Computed values

| formula | space group | case | theory | remark | result | experiment |
|---|---|---|---|---|---|---|
| MgO | - | - | HSE | - | computed bandgap energy 6.6 eV | band gap = 7.77 eV (reflectance) |
| Mg3MnNi8 | R3m | - | r²SCAN+DMFT at 600 K with a fixed double counting, paramagnetic, with an assumed rate for phonons | with mostly assumed scattering | electrical resistivity at 600 K from dynamical mean-field theory 48 micro-ohm cm; thermopower at 600 K from DMFT 1.1 μV K⁻¹ | - |
| MgO₃Te | R3̄, #148 | - | r²SCAN | - | atomic volume 15 Å³ per atom | - |
| AgMn₃ | Pm3̄m, #221 | - | r²SCAN | - | formation energy from the elements 0.1 eV atom⁻¹ | - |
| (0 1 0) AsCuTe surface | Pnma, #62 | - | r²SCAN+rVV10 | - | γ_surf 0.5 J/m^2 | - |
| ferroelectric NNaO₂ | - | - | r²SCAN | without LO-TO splitting | top zone-centre optical mode 1367 cm-1 | highest zone-centre phonon = 1327 cm⁻¹ (powder, Raman) |
| Sc9Al3N2 | P-3m1 | (10-12) surface | r²SCAN | - | γ_surf 1.6 J/m^2 | - |
| chalcopyrite CuInS₂ | I4̄2d, #122 | - | r²SCAN | - | K0 74 GPa | bulk modulus = 75 GPa |
| ordered Hf₀.₅Ti₀.₅W₂ | F4̄3m, #216 | - | the Boltzmann equation for a metal (on r²SCAN's electron-phonon coupling, with PBEsol's spin-orbit correction) | - | electron MFP at 300 K (r²SCAN, incl. SOC correction if any) 17.0 nm; intrinsic (phonon-limited) resistivity ρ at 300 K 11.04 micro-ohm cm; ρ(300 K) for 8 nm × 8 nm wire (r2SCAN, SOC-corrected where applicable) 30.7 micro-ohm cm; Drude relaxation time at 300 K (r2SCAN, with any spin-orbit correction) 21.5 fs; resistivity along the most resistive direction divided by that along the least resistive (r²SCAN, any spin-orbit correction included) 1.00; lowest principal value of ρe-ph at 300 K from r2SCAN with any correction for spin-orbit interaction 11.04 micro-ohm cm | - |
| Al₂Ca₃O₆ | R3̄c, #167 | - | r²SCAN | - | K0 114 GPa | - |
| Al₃CaMg | I4̄m2, #119 | - | r²SCAN, from the Fermi surface | - | average plasma frequency 4.38 eV | - |
| L12 Fe₃Ni | Pm3̄m, #221 | - | r²SCAN | - | computed bandgap energy 0.0 eV | - |
| (1 1 1̄) Al₆Cl₂₄NaSb₇Te₈ surface | P1, #1 | - | r²SCAN+rVV10 | - | γ_surf 0.2 J/m^2 | - |
| Ru2TaGe | I4/mmm | - | r²SCAN | - | formation energy from the elements -0.4 eV atom⁻¹ | - |
| ordered Mg₀.₅Hg₀.₂₅Zn₀.₂₅Se | I4̄2m, #121 | - | an independent-particle absorption spectrum (r²SCAN+rVV10, shifted to G0W0's gap) | - | threshold energy hν for an absorption coefficient of 1 per micron 2.57 eV; IPA birefringence Δn(0) in the static limit 0.045; spread of the absorption onset energy E_onset between polarisations 0.05 eV; independent-particle refractive index in the long-wavelength limit 2.34; ion-clamped dielectric constant within the independent-particle approximation (IPA) 5.47; computed optical absorption edge minus bandgap 0.02 eV | - |
| Rb2W3O9(TeO3) | P31c | - | r²SCAN+rVV10 | - | rigidity modulus 31 GPa; Young's modulus of elasticity 81 GPa | - |